Computed values

When BrClLi2 (R-3m, #166) is calculated with r²SCAN, the energy relative to the P4/mmm order is -5.541 meV/atom. We ran PET-OMat-S (machine-learned potential) on β-mercury sulfide (F-43m, #216) (on the lattice of CdS) (remark: without LO-TO splitting) and found that its highest zone-center phonon frequency is 169 cm⁻¹. When HgS (F-43m) is measured, the highest zone-centre phonon is 177 cm⁻¹ (film, optical spectra). When BiNb (I41md, #109) (+1.6% biaxial strain in the (001) plane) is calculated with LDA, the energy relative to the unstrained cell is 7.668 meV/atom and the mean in-plane stress, positive in tension is 3.421 GPa. We ran MACE-MPA-0 (machine-learned potential) on ZrHfN2 (P4/mmm) and found that its shear modulus (Hill average) is 124.4 GPa, its Young's modulus (Hill average) is 322.9 GPa, its elastic constant C11 is 418.9 GPa, its elastic constant C12 is 224.9 GPa, its elastic constant C13 is 151.0 GPa and its elastic constant C33 is 507.8 GPa. When GeNi3PdSi3 (Pm, #6) is calculated with SCAN (remark: doubtful: it includes the strain energy of another functional's geometry), the formation energy is -0.46 eV per atom. When Pb8S3Se5 (Pm, #6) (-0.8% biaxial strain in the (001) plane) is calculated with rev-vdW-DF2 (remark: doubtful: the gap is so narrow that the bands may be inverted), the hole mass (harmonic mean over directions) is 0.119 m_e. We ran TPSS on HfSiO4 (hafnium silicate) (Imm2, #44) (remark: doubtful) and found that its hole mass (harmonic mean over directions) is 2.497 m_e. We ran PBEsol on PdNi3Ge2Si2 (Pm) (+3% uniaxial strain along [001], other dimensions held) (remark: doubtful: the k-mesh, or the interpolation on it, may be too coarse) and found that its density of states within about 0.2 eV of the Fermi level is 0.331 states/eV per atom.